[r2SCAN] hafnon (HfSiO4), pair made of a F-on-O substitution and the H interstitial, charge state 0: net Bader charge of one silicon atom located 1.5 Å from the centre of the defect = 3.08 e, net Bader charge of one hafnium atom located 2.3 Å from the centre of the defect = 2.74 e, net Bader charge of one oxygen atom located 2.3 Å from the centre of the defect = -1.48 e, net Bader charge of one hafnium atom located 2.5 Å from the centre of the defect = 2.75 e, net Bader charge of one oxygen atom located 2.6 Å from the centre of the defect = -1.48 e, O Bader charge (mean of 2 atoms, 2.7 Å from defect centre) = -1.48 e
[ωB97X-D3(BJ)] gaseous TaF5(py), name: pentafluoro(pyridine)tantalum: zero-point energy correction = 2.815 eV
[RPBE//rev-vdW-DF2] decomposition of adsorbed CCO to adsorbed CO and adsorbed atomic carbon on the Ru(10-11) surface: activation energy from the adsorbed reactant = 0.59 eV
[PBEsol ΔSCF on r2SCAN+rVV10 geometries] clean surface of InGaZnO4 in the amorphous phase, F atom (bonded to Si) of intact adsorbed SiF4, adsorbate coverage of 0.86 per nm² (remark: not checked against measurements; one small patch, and a learned potential made the glass): F 1s BE shift (reference: F attached to Si in SiF4 vapor) = -3.64 eV
[RPBE-D3//r2SCAN+rVV10] GeH4 adsorbed on Si(100)-(2×1), with one H on each dimer atom, coverage 0.85 per nm², intact (remark: not checked against measurements): adsorption energy E_ads (negative = exothermic) = -0.18 eV
[r2SCAN+rVV10] single Cu adatom at an Ti-substituted close-packed step of Cu(100), with every second edge atom replaced by Ti (remark: the added element's arrangement is assumed): adatom energy at the step bottom relative to the terrace = -0.571 eV
[harmonic transition-state theory on rev-vdW-DF2] decomposition of adsorbed CCC to adsorbed C2 and adsorbed atomic carbon on the Rh(111) surface (remark: this method missed its lab check on barriers; the barrier may be too low, as DFT didn't follow the whole path): log10 k_fwd (s⁻¹) at 200 °C = 0.9, log10 k_fwd (s⁻¹) at 300 °C = 3.0, log10 k_fwd (s⁻¹) at 400 °C = 4.5, 300 °C reverse rate constant per site at unit coverages, log10(k/s⁻¹) = 0.9
[r2SCAN+rVV10] one Ga adatom on free-standing monolayer 1H-MoS2 with a 21.8° pentagon-heptagon tilt boundary containing Mo-Mo bonds, adsorption site, 120-atom periodic sheet (remark: the cell has a second, opposite boundary; the spin state depends on the k-mesh): ε_HOMO relative to E_vac on the atom's side = -5.47 eV, lowest unoccupied eigenvalue aligned to the electrostatic vacuum potential on the atom's side = -5.37 eV
[HSE06 + Boltzmann transport with a constant mean free path] titanium germanide (Ti6Ge5) (#72), r2SCAN-optimized geometry with lattice parameters c < a < b (remark: the same calculation in r2SCAN missed its lab check; the mean Hall coefficient's sign depends on the scattering that is assumed; so anisotropic that a polycrystal's value can lie far from the mean): initial slope dρ_H/dB of the ordinary Hall resistivity for B ∥ a at 295 K (negative if electron-like) = 1.51 ×10⁻¹⁰ m³/C, normal Hall coefficient at 295 K (low field along b, negative for n-type conduction) = 1.74 ×10⁻¹⁰ m³/C, 295 K low-field ordinary Hall coefficient (B along c, electrons negative, holes positive) = -8.44 ×10⁻¹⁰ m³/C, ordinary R_H at 295 K (low-field limit, directional average, negative if electron-like) = -1.73 ×10⁻¹⁰ m³/C
[RPBE//rev-vdW-DF2] CdCl2-type NiI2 (remark: open d shells are described poorly without a U; on a k-mesh that can miss the band edges): calculated band gap = 0.48 eV; vs lab value: band gap = 1.4 eV (300 K, photocurrent spectroscopy)
[PBE0-D3(BJ)] gaseous Sc(mmp)3, mmp: 1-methoxy-2-methyl-2-propoxo: molecular dipole = 2.42 D, energy of the highest-lying occupied molecular orbital = -6.35 eV, calculated HOMO–LUMO gap = 6.05 eV, zero-point vibrational energy = 1254.5 kJ mol⁻¹, S°(298 K) = 750 J/(mol K), strongest IR band position (harmonic) = 1012 cm⁻¹
[ωB97M-V/C-PCM//B3LYP-D4] the aqueous cleavage of the Si-H bond of Si(SiH3)3-H (a cluster model of silicon) by NH3, 3 further explicit waters, etchant at 1 mol/L, direct path with no adduct (remark: this method missed its lab check): reactant-complex free energy at 25 °C, referenced to the free reactants = 36.6 kJ mol⁻¹, relative Gibbs free energy of TS1 (Si-N bond making, Si-H bond breaking, 25 °C, separated reactants = 0) = 172.4 kJ mol⁻¹, G(intermediate) − G(separated reactants) at 25 °C (bond broken, new group on the center) = 169.0 kJ mol⁻¹, ΔG(separated reactants → product complex) at 25 °C = 27.6 kJ mol⁻¹
[r2SCAN-D4/SMD//B3LYP-D4 with no outer waters] [WO(O2)(OH)2(H2O)2](aq) + H2O2 ⇌ [WO(O2)2(H2O)2](aq) + 2 H2O, ligand, in any protonation state: peroxide (remark: not checked against measurements, and ωB97M-V/SMD's mean absolute error on binding constants is 8.1 log units): log K at 25 °C = 3.6
[PBEsol on r2SCAN geometries] Mo atom occupying an W site in amorphous W36Si14N50, unweighted average over sites (remark: not checked against measurements; a learned potential made the glass): substitutional energy with respect to bulk molybdenum and bulk tungsten = -0.30 eV
[LAK on r2SCAN geometries] amorphous multicomponent oxide with In, Ga and Zn cations in a mole ratio of 1:3:6, In atom (bonded to 4 O; to 5 O without the defect; 2.66 Å from the defect) at an O vacancy holding one H (charge +1; as H on metal; the missing O was bonded to 1 In, 1 Ga and 1 Zn; nearest metals Ga at 2.0 Å, Zn at 2.3 Å, In at 2.7 Å, Zn at 3.3 Å and Zn at 3.5 Å) (remark: such values missed their lab check, which had only other elements; a learned potential made the glass; includes a lasting rearrangement of the glass): nuclear quadrupole interaction constant C_Q(¹¹⁵In) = 588 MHz
[HSE06 on r2SCAN+rVV10 geometries] Hf0.5Zr0.5O2 (Pca2₁) doped with Ti at 6.25% of the cation sublattice, (001)-oriented film at -3% epitaxial strain, biaxial, one Hf15Zr15Ti2O64 special quasirandom structure, uniform switching through the t-phase (remark: not checked against measurements): polarisation switching barrier = 68.5 meV per formula unit
[DD-r2SCAN] β-Si3N4 (P63/m), vacancy of N, on the N site with 3 Si neighbours at a mean 1.73 Å, net spin 0 μB at charge +1 and 1 μB at charge 0 (remark: such values missed their lab check): relaxation energy in charge state +1, from the equilibrium geometry of charge state 0 = 1.06 eV, mean number of phonons emitted (Huang–Rhys factor) on relaxing in charge state +1 from the charge 0 geometry = 26, effective phonon energy ħΩ in charge state +1, along the +1/0 configuration coordinate = 35 meV, relaxation energy in charge state 0, from the equilibrium geometry of charge state +1 = 1.18 eV, mean number of phonons emitted (Huang–Rhys factor) on relaxing in charge state 0 from the charge +1 geometry = 25, effective phonon energy ħΩ in charge state 0, along the +1/0 configuration coordinate = 42 meV
[B3LYP-D4/C-PCM] first transition state in the aqueous cleavage of the Si-N bond of Si(NH2)3-NHSi(CH3)3 (a cluster model of SiCN) by acid hydrolysis with H3O⁺, 3 further explicit waters, etchant at 1 mol/L, associative path; at this point: Si-O forms: silicon–nitrogen separation along the bond to the leaving group = 1.707 angstrom, magnitude of the imaginary vibrational frequency = 74 cm⁻¹, length of the forming Si–O bond = 2.251 angstrom, ∠(incoming group···central atom–leaving group) = 89 degrees
[TASK] C54 TiSi2 (#70), a < b < c (remark: not checked against measurements): specific Sharvin conductance, (111) plane = 0.637 ×10¹⁵ S/m², direction-averaged specific Sharvin conductance = 0.617 ×10¹⁵ S/m²
[r2SCAN] monoclinic HfO2, Hf vacancy, total magnetic moment 0 μB for q = -2 and 1 μB for q = -3, metastable configuration at q = -2 (remark: one charge is never the lowest (negative U); one vibration describes it poorly; such barriers missed their lab check, and real ones can be far lower): height of the crossing point above the initial-state minimum in the configuration coordinate diagram, electron capture at q = -2 = 0.01 eV
[ωB97M-V//PBE0-D3(BJ)] gas-phase reaction Hf(nPr)(OMe)3 → HfH(OMe)3 + propene (remark: not checked against measurements): reaction enthalpy ΔH_r at T = 298 K = 104.2 kJ mol⁻¹, Gibbs free energy change of the reaction at 298 K and 1 bar = 57 kJ mol⁻¹, Gibbs free energy change of the reaction at 500 K and 1 bar = 21 kJ mol⁻¹, Gibbs free energy change of the reaction at 700 K and 1 bar = -14 kJ mol⁻¹
[r2SCAN+rVV10] M-phase (P21/c) ZrO2 (011) film with 8 layers of metal ions and vacuum on both sides, 3 NH3(ads) per side per cell, cell area 38 Å² (remark: not checked against measurements): longitudinal surface stress along the 5.13 Å edge of the surface cell (negative if compressive) = -0.94 N/m, surface stress in the in-plane direction orthogonal to the 5.13 Å edge of the surface cell (positive values tensile) = 0.49 N/m, shear surface stress along the 5.13 Å cell edge (absolute value) = 0.24 N/m
[r2SCAN on r2SCAN+rVV10 geometries] Ta-doped 2H-MoSe2 (P63/mmc) with 3.12% of Mo sites substituted (5.0×10²⁰ cm⁻³), layered bulk, neutral dopants in a periodic supercell, undoped r2SCAN+rVV10 lattice parameters, without SOC (remark: the same calculation in HSE06 missed its lab check; the sampled k-points may miss some valleys): optical mass m_opt with the acceptors replaced by host atoms and jellium at the same hole count = 1.00 m₀, bare plasma frequency ω_p of the pristine host at equal hole density in a uniform neutralising background = 0.834 eV
[PBEsol] W_4 cluster on the clean α-Al2O3(0001) surface, no reaction with the surface (remark: the same calculation in r2SCAN+rVV10 missed its lab check; the flat form isn't level): energy of the heaped or upright form less the flat-lying form = -0.55 eV